Formula; Symmetry; Method; Result; measured
half-Heusler MnPtSn; F-43m, No. 216; MS2; lattice parameter along the a axis 6.181 Å; a = 6.263 Å (diffraction)
Tl2BiP2S7; C2/c, No. 15; rVV10; "lattice parameter along the a axis 23.356 Å; b-axis length 6.756 Å; c lattice constant 18.452 Å; angle between the a and c axes 120.59 °"; -